According to LDA, BaNd2Ti3O10 (P2_1/m) (remark: it relaxed far from the starting structure; of the electrons alone, at long wavelengths) has a refractive index of 2.33 and a birefringence of 0.103.
At the revPBE+D3 level, FeB-type hafnium monosilicide (Pnma) shows a formation energy of -0.97 eV/atom. In the lab, HfSi (Pnma) shows a formation enthalpy of -142.26 kJ/mol, or -0.73719 eV/atom.
At the rev-vdW-DF2 level, Pb2Nb2O3(SeO3)4 (C2/c) shows a lattice constant a of 26.739 Å, a lattice constant b of 7.041 Å, a lattice constant c of 7.702 Å and a cell angle β of 94.00 degrees.
At the PBEsol, at 300 K with vibrations, on the crystal relaxed again in that level, MAX-phase V2GeC shows a volume of 11.7 Å³/atom.
According to revPBE, β-gallia has an electronic permittivity of 4.24. When it is measured, the electronic permittivity is 3.61.
At the r2SCAN+D3 level, kagome-staircase nickel orthovanadate shows a net magnetic moment of 0.15 μB/atom.
At the r2SCANh level, ferberite (FeWO4) (P2/c) shows a spin moment of Fe of 3.41 μB. In experiments on it, the ordered moment is 4.75 μB (for Fe, 30 K, neutron powder diffraction).
According to HSE06, cubic Laves phase LaIr2 has a lattice constant a of 7.669 Å. Measurements on it find a = 7.688 Å (C15 Cu2Mg type).